First-principles data

In2PSb in P-4m2 by PBE0 → theoretical band gap 0.84 eV
Zn2Pb3S3Se2 in R3m, #160 by PET-OMat-S (machine-learned potential) → volume per atom 26.7 Å³/atom
SnSi5C6 in P3m1, #156, (0001) biaxial strain, ε∥ = -2.4%, ε⊥ = 0 by HSE06@PBE → theoretical minimum direct band gap 3.196 eV
KIrMnAs2 in I-4m2 by PBE → total magnetic moment per atom 0.39 μB per atom
ordered Ga0.5Al1.5O3 in R3, #146, (11-20)-plane biaxial strain: +0.75% by PBEsol → lattice constant a 4.854 Å, c-axis length 13.22 Å, crystal density 4.584 g/cm3, ⟨dNN⟩ 1.876 Å, distance from aluminum to the closest atom in its first coordination shell 1.866 Å, first-shell Al bond distance (max.) 2.001 Å
alpha-quartz silicon dioxide in P3221, #154 by PBE → relative energy vs. the P6222 polymorph -3.06 meV atom⁻¹
Pb2FeTa6O18 in Cm by r2SCAN → total magnetic moment per atom 0.15 μB per atom
α-calcium pentafluoroaluminate by PBE+D3(BJ) → volume per atom 13.5 Å³/atom [observed: volume 13.09 Å³/atom (diffraction)]